First-principles data

Crystal, Symmetry, Case, Method, Remark, Result, experimental value
WTe₂, -, "2D form, bilayer, one layer rotated by 180°, Te directly above W", HSE06@PBE, -, ionization energy 4.65 eV, -
CdMgZn₂S₄, P4̄2m, -, DFT-PBE, -, density 3.688 g/cm³; mean distance to the nearest neighbour 2.408 Å; lattice constant a 5.602 Å; lattice constant c 5.678 Å; mean distance from S to its 4 nearest neighbours 2.439 Å, -
MoSSe, -, "2D form, bilayer, one layer rotated by 180°, S at the hollow site", HSEsol, doubtful, ionization energy 4.97 eV, -
Ga₂AlInN₂As₂, P3m1, 1:1 superlattice, DFT-PBEsol, -, volume 17.6 Å³ per atom, -
Zn₃Cd₃S₂Se₂Te₂, Pm, 1:1 superlattice, hybrid DFT (HSE06), -, calculated band gap 1.43 eV, -
Co4Mn2TiSb, P4/nmm, 2 + 2 superlattice, DFT-PBE, -, density of states within about 0.4 eV of the Fermi level 0.470 states/eV per atom; spin polarisation near the Fermi level 40.34 %; largest spin moment on one atom 3.415 μB, -
PbBr2, -, "sheet, two layers, parallel, Br over Br", optB88-vdW, -, electron affinity 4.40 eV, -
InGaAl₂AsP₂Sb, Pm, 2:2 superlattice, DFT-PBEsol, -, density 4.260 g/cm³; mean distance to the nearest neighbour 2.442 Å; lattice constant a 7.080 Å; lattice constant b 4.090 Å; lattice constant c 13.59 Å; β of the conventional cell 100.0 °, -
Cd2MgZnSeTe3, Pm, 1 + 1 superlattice, DFT-PBE, -, volume 32.3 Å³ per atom, -
Ag₄TiS₄, I4̄2m, -, DFT (LDA), doubtful: it relaxed to a cell whose proportions differ from the given one's by over 8%, formation energy -0.59 eV per atom, -
SnSTe, -, 2D form, PET-OMAD-S (machine-learned potential), doubtful: it includes the strain energy of another functional's geometry, formation energy -0.18 eV per atom, -
MnSnNP, P3m1, -, DFT-PBEsol, -, lattice constant a 3.321 Å; lattice constant c 6.722 Å; density 5.655 g/cm³; mean distance to the nearest neighbour 2.037 Å; mean distance from Mn to its nearest neighbour 1.894 Å, -
Mn₂NiCuBi₂, P4̄m2, -, DFT-PBEsol, -, volume 18.7 Å³ per atom, -
CsVBr3, P63/mmc, -, PBEsol0, not the ground state, largest spin moment on one atom 2.668 μB, "ordered moment = 1.8 μB (CsNiCl3 type, for V, extrapolated to 0 K, neutron diffraction)"
InGaSe₂, -, 2D form, DFT (LDA), doubtful, electron affinity 4.83 eV, -
Al2AsSb, R3m, -, DFT-PBE, -, density 3.878 g/cm³; mean distance to the nearest neighbour 2.542 Å; lattice constant a 4.230 Å; lattice constant c 20.77 Å; mean distance from Al to its 4 nearest neighbours 2.594 Å, -
Ca₂PbSn₅, Pmmm, -, DFT-PBEsol, -, lattice constant a 4.720 Å; lattice constant b 4.722 Å; lattice constant c 9.447 Å; density 6.947 g/cm³; mean distance to the nearest neighbour 3.317 Å; mean distance from Ca to its 12 nearest neighbours 3.339 Å, -
BiSbTe₃, -, "2D form, bilayer, parallel stacking, Te above subsurface Te", PBEsol+D3(BJ), doubtful, electron affinity 4.33 eV, -
Si₆GeCSn₄, P4̄m2, 1:1 superlattice, DFT-PBEsol, -, density of states within about 0.4 eV of the Fermi level 0.218 states/eV per atom, -
AsSbSe₂Te, -, 2D form, PBE+D3(BJ), doubtful, calculated smallest direct gap 1.015 eV, -
BaSrMo₂O₆, P4/mmm, -, PW91, -, calculated band gap 0.00 eV, -
Co, Fm-3m, -, DFT-PBE, -, density 8.990 g/cm³; mean distance to the nearest neighbour 2.488 Å; lattice constant a 3.518 Å; mean distance from Co to its 12 nearest neighbours 2.488 Å, "density = 8.8 g/cm³ (fcc, 298 K), a = 3.55 Å (fcc (β), 293 K)"
L10 PtFe, -, -, LDA (VWN), -, magnetic moment 1.61 μB per atom, net moment = 1.7 μB/atom
PbGeZn₂O₄, P4mm, 1:1 superlattice, DFT (LDA), -, hole mass (harmonic mean over directions) 0.833 m_e, -
Ta2W2CN, P2/m, -, DFT (r2SCAN), -, lattice constant a 4.766 Å; lattice constant b 3.066 Å; lattice constant c 5.332 Å; density 16.10 g/cm³; mean distance to the nearest neighbour 2.137 Å; β of the conventional cell 90.10 °, -
WVSeSTe₂, P3m1, 1:1 superlattice, DFT (LDA), -, density of states within about 0.4 eV of the Fermi level 0.413 states/eV per atom; spin polarisation near the Fermi level -13.60 %; largest spin moment on one atom 0.561 μB, -
BaLaSi₄, P6/mmm, -, AM05, -, density of states within about 0.4 eV of the Fermi level 0.573 states/eV per atom, -
K₄Cl₂IBr, P2/c, 2:2 superlattice, DFT (LDA), -, mean distance from Br to its 6 nearest neighbours 3.214 Å; mean distance from I to its 6 nearest neighbours 3.325 Å, -
Li₂AgSb, F4̄3m, -, PET-OMat-S (machine-learned potential), -, formation energy -0.46 eV per atom, -
SnS₂, -, 2D form, PBE+D3(BJ), -, ionization energy 6.76 eV, -
TaNbCN, P3m1, 1:1 superlattice, PET-MAD-S 1.6 (machine-learned potential), -, bulk modulus 259 GPa, -
FePtNi₂, Pmm2, -, MACE-MPA-0 (machine-learned potential), -, bulk modulus 213 GPa, -